Compound	Symmetry	Case	lab value	Functional	Remark	Result
Sc2BiSbTe6	-	Br-for-Te substitution (site 1 of 6) in a sheet, 1 in 12	-	LDA	doubtful	net spin moment of the cell 0.297 μB; largest spin moment on one atom 0.049 μB
YAgSeTe	Cmm2	neutral Se-on-Ag antisite defect, 32-atom cell, from the pure elements	-	r²SCAN	-	formation energy 1.09 eV
HfTi2O	-	(100) film, about 9 Å thick (on the ordered crystal's own axes)	-	r²SCAN	-	work function 4.04 eV
Rb2MnI6	Fm-3m	-	-	MS0	-	formation energy -1.08 eV/atom
Cs2RbAsF6	Fm-3m	-	-	HSE	-	formation energy -2.55 eV/atom
Ti2W2C3	C2/m	(010) facet, 7.6 Å film	-	GGA-PBEsol	-	surface energy 3.62 J/m2
Sr2In3Bi2	C2/m	-	-	r²SCAN	-	volume 32.3 Å³/atom
Na12Np4O15N	Cmm2	-	-	r²SCAN	-	largest spin moment on one atom 2.261 μB
MnI2O6	P2_1	-	ordered moment = 4.47 μB (for Mn, 1.6 K, neutron powder diffraction)	HSE	not the ground state	calculated widest gap near the Fermi level 3.293 eV; calculated gap between filled and empty levels 3.293 eV; largest spin moment on one atom 4.572 μB
HfZr3Mo2Ge4	Amm2	-	-	GGA-PBEsol	-	formation energy -0.74 eV/atom
Mn2Ge	P-62m	(10-10) facet, 22.3 Å film	-	r²SCAN	-	density of states within about 0.2 eV of the Fermi level 0.496 states/eV per atom; spin polarisation near the Fermi level -44.77 %; largest spin moment on one atom 3.847 μB
La4Y4Sc	I4/mmm	-	-	MACE-MPA-0 (machine-learned potential)	-	volume 34.0 Å³/atom
orthorhombic Cu2GeSe3	Imm2	Li substituting for Ge, 1 in 5	-	GGA-PBEsol	doubtful: it relaxed to a cell whose proportions differ from the given one's by over 8%	substitution energy -0.92 eV
Sr2Cu	-	(110) film, about 8 Å thick, with Pd for the outermost Cu	-	EV93	-	work function 2.30 eV
Nb2Ni	P4/nmm	-	-	r²SCAN	-	bulk modulus 190 GPa
MnGa12	Im-3	(001) facet, 11.2 Å film	-	GGA-PBEsol	-	density of states within about 0.2 eV of the Fermi level 0.457 states/eV per atom; spin polarisation near the Fermi level -20.17 %; largest spin moment on one atom 2.519 μB
Ba6Zn6Ge3Sn2Si	P-62m	-	-	AM05	-	density of states within about 0.4 eV of the Fermi level 0.406 states/eV per atom
SrBiAs	Cmcm	-	-	optB88-vdW	doubtful: it includes the strain energy of another functional's geometry	formation energy -0.70 eV/atom
BeCN2	I-4m2	B-for-C substitution, 1 in 9	-	r²SCAN	-	substitution energy 0.79 eV
TaNb2VN4	P-6m2	Ti-for-vanadium substitution, 1 in 4	-	MS-PBEl	-	density of states within about 0.4 eV of the Fermi level 0.271 states/eV per atom
Pt2SSe3	-	neutral Pt-on-Se antisite defect (site 1 of 2) in a sheet, 24-atom cell	-	GGA-PBEsol	-	ionization potential 5.78 eV
CsRbTe3	Cmc2_1	-	-	PET-OMAD-S (machine-learned potential)	-	volume 40.9 Å³/atom
PtPdZn4	C2/m	(100) surface, 8.1 Å film	-	HSE	-	density of states within about 0.2 eV of the Fermi level 0.266 states/eV per atom
Hf3ZrS6Se2	P3m1	neutral Zr-on-Hf antisite defect (site 3 of 3), 36-atom cell	-	DD-PBE0	-	calculated widest gap near the Fermi level 1.127 eV; calculated gap between filled and empty levels 1.127 eV
NaCl-type tin arsenide	-	-	-	PET-OMat-S (machine-learned potential)	-	formation energy -0.05 eV/atom
Ge2SeTe	R3m	As substituting for Te, 1 in 7	-	SCAN	doubtful: it includes the strain energy of another functional's geometry	substitution energy 0.57 eV
InGa2As2Sb	I-4m2	(100) facet, 10.5 Å film	-	r2SCAN+SOC	doubtful: it includes the strain energy of another functional's geometry	surface energy 0.59 J/m2
Lu2Rh5B4	Fmmm	-	-	PET-OMAD-S (machine-learned potential)	-	elastic Debye temperature 378.6 K
Zr3Ti3GaBi2	P-62m	-	-	AM05	doubtful: it includes the strain energy of another functional's geometry	formation energy -0.46 eV/atom
CdHg2SeTe2	Imm2	(100) facet, 4.5 Å film	-	r²SCAN	-	calculated smallest direct gap 1.362 eV
RbEuAsS3	P2_1/c	neutral native Rb interstitial, 24-atom cell	-	GGA-PBEsol	-	net spin moment of the cell 27 μB; largest spin moment on one atom 6.692 μB
La5Sn3O	P63/mcm	P substituting for O, 1 in 4	-	TM	doubtful: it includes the strain energy of another functional's geometry	substitution energy 2.98 eV